- spinel Hf3N4: GGA-PBEsol volume 13 Å^3/atom [experimental value: Hf3N4 (I-43d): volume 10.75 Å³/atom (diffraction)]
- Mo2SeTe3 in P-6m2: LDA direction-averaged hole mass mh (harmonic mean) 1.481 m₀
- Ca2TiGeO6 in R3: GGA-PBE (remark: doubtful) direction-averaged hole mass mh (harmonic mean) 2.351 m₀
- rock-salt CdS in Fm-3m: HSE calculated Eg (direct) 2.833 eV [experimental value: CdS (wurtzite, P63mc): band gap 2.42 eV (at Γ)]
- MoReS2Te2 in P3m1: LDA DOS within ~0.2 eV of EF 0.431 states/eV per atom
- Hf3Se5Te, sheet, +1.2% biaxial strain in its plane: GGA-PBE calculated VBM–CBM gap 0.3 eV
- K4OI2 in I4/mmm, under biaxial strain of -1% in the (100) plane: PET-OMat-S+D3(BJ) (machine-learned potential) total energy per atom referenced to zero strain 0.831 meV/atom, mean biaxial stress (tension positive) -0.406 GPa
- delta-HAlO2 in Pmn2_1, P = 10 GPa: SCAN volume 7 Å^3/atom [experimental value: HAlO2 (Pmn21) at ambient pressure: volume 7.05 Å³/atom (diffraction)]